DFT results

r2SCAN run on ZnCs2H4 (I4/mmm) finished: computed band gap = 2.0 eV
PBEsol run on Na2H6GeO6 (R-3) finished: computed band gap = 4.3 eV
RS-DDH+SOC run on Ca2K2I5Br (P1) finished: computed band gap = 6.0 eV
r2SCAN+rVV10 run on 3R-indium monoselenide, +1.5% uniaxial strain along [1-100] finished: computed band gap = 0.7 eV [lab value: unstrained InSe (R3m): band gap = 1.35 eV (at an unstated temperature, from exciton peaks in transmission)]
r2SCAN+D3(BJ) run on Pt3SeS3Te2 (P3m1), -2.4% biaxial strain in the (0001) plane finished: computed band gap = 0.0 eV
HSE03 run on ReTi2V9 (Cmmm), +3% biaxial strain in the (010) plane finished: computed band gap = 0.0 eV
TASK run on cadmium nitride (R-3c) finished: computed band gap = 0.0 eV
HSE06 run on Al4In2Ag5LiSe12 (I-4) finished: computed band gap = 2.0 eV
HISS run on Mo4W2TaTi (P4/mmm) finished: computed band gap = 0.0 eV
r2SCAN run on Pb7S2Se2Te3 (C2/m) finished: computed band gap = 0.7 eV
DSH run on Ba4Se3Te (Pmmm) finished: computed band gap = 3.3 eV
r2SCAN run on BaSiO3 (Pm-3m), on the lattice of SrSiO3 finished: computed band gap = 3.7 eV
LAK run on Pd5Pt3 (R-3m) finished: computed band gap = 0.0 eV
HSE06 run on AlPd6Mo (P4/mmm) finished: computed band gap = 0.0 eV
HSE06 run on GaInLi2Te4 (I-4) finished: computed band gap = 2.4 eV
WC run on ZrHf3O8 (P-4m2), -1.5% biaxial strain in the (100) plane finished: computed band gap = 4.3 eV
LDA run on InPdTiLi (F-43m) finished: computed band gap = 0.6 eV
PBEsol run on PbInTi6 (Pm-3) finished: computed band gap = 0.0 eV
HISS run on YPrO2 (R-3m) finished: computed band gap = 0.0 eV
SCAN run on AlMo5 (Cmmm), on the lattice of Ta5Al finished: computed band gap = 0.0 eV
HSE06 run on Mg4TeSe3 (Pm-3m), +2% biaxial strain in the (111) plane finished: computed band gap = 1.8 eV
PBEsol run on SnAgNa2 (F-43m) finished: computed band gap = 0.0 eV
r2SCAN run on VAgZnO4 (I-4) finished: computed band gap = 2.4 eV
PBEsol run on Mn2BaSb2 (I4/mmm), +3% uniaxial strain along [100], other dimensions held (remark: not the ground state) finished: computed band gap = 0.0 eV [lab value: unstrained Mn2BaSb2 (tetragonal ThCr2Si2-type, I4/mmm): band gap = 0.41 eV (four-probe electrical resistivity)]
HSE06 run on PdCoNb4Ti6 (I4/mmm), +1.5% biaxial strain in the (110) plane finished: computed band gap = 0.0 eV
optPBE-vdW run on 3R-tantalum disulfide finished: computed band gap = 0.0 eV
LDA run on YAuSn (P63mc) finished: computed band gap = 0.0 eV
HSE06 run on Au2Cs4SbAs (Amm2) finished: computed band gap = 1.6 eV
HISS run on GaInCu2Te2Se2 (P1) finished: computed band gap = 1.6 eV
DSH run on Sn2OFBr (Cmme), +1.8% shear strain between [010] and [001] finished: computed band gap = 2.9 eV
OFR2 run on In2Ag3Ge (P6/mmm) finished: computed band gap = 0.0 eV
PBEsol run on Sn2Pb3Se4Te (R3m), +4.5% shear strain between [0001] and [1-100] finished: computed band gap = 0.0 eV